DFT results

[vdW-DF-cx] Mg2GaPN4 (Pc): calculated direct band gap = 3.72 eV
[hybrid DFT (HSE06)] hexagonal In6Ca2SrO12 (P-6, no. 174): mean atomic volume = 12.9 Å^3/atom
[DFT (r2SCAN)] monoclinic Mn3As2 (C2/m, no. 12) (remark: the magnetic order is undecided): maximum local magnetic moment = 4.09 μ_B, magnetization = 0.00 T, absolute DOS spin polarization at EF = 0.00 %, energy advantage of parallel spin alignment over the best alternative arrangement = -109 meV per magnetic atom
[the study of doping limits (r²SCAN, against HSE06's band edges)] tetragonal ZnHgS2 (I-42d, no. 122): n-type doping limit below the CBM = -0.27 eV, E_pin(p-type) − E_VBM = 0.05 eV
[hybrid DFT (HSE06)] SrSiO3 (P-1): mean atomic volume = 14.3 Å^3/atom; vs measured: SrSiO3 (C2/c): volume 14.87 Å³/atom (293 K, diffraction)
[DFT (r2SCAN)] orthorhombic RuZr3O (Cmcm, no. 63): elongation of the equilibrium crystal habit = 1.02, equilibrium morphology flatness = 1.2, relative area of the most exposed facet family in the Wulff construction = 24 %, ⟨γ⟩_Wulff = 1.75 J/m², nanoparticle formation energy (size 5 nm) = -1.195 eV/atom, equilibrium morphology sphericity = 0.94
[DFT (PBEsol)] Zr4C3 (C2/m): ΔEf = -0.77 eV/atom
[HSE06+D3] tetragonal AlGaCu2Se4 (I-4, no. 82): ΔEf = -0.67 eV/atom
[band alignment in G0W0 (on r²SCAN's bands)] orthorhombic CaLiP (Pnma, no. 62), (210) facet (remark: about 1.7 eV less on a face of like energy): G₀W₀ ionisation potential (IP) = 4.87 eV, G0W0 electron affinity = 2.35 eV, Ev(InP) − Ev (G0W0, lowest-energy facet) = -1.12 eV, G0W0 limiting barrier height from InP = -1.12 eV
[DFT (r2SCAN)] PrPt5 (P6/mmm), (10-10) surface: workfunction = 3.36 eV
[r²SCAN+rVV10] monoclinic CdAg2SiSe3S (Cm, no. 8), (001) facet: E_surf = 0.40 J/m²
[r²SCAN+rVV10] tetragonal AlCdCuTe3 (I-42d, no. 122): density = 5.52 g/cc, signed distance to the hull of all other phases (positive above) = 13 meV/atom, atomisation energy per atom = 3.21 eV/atom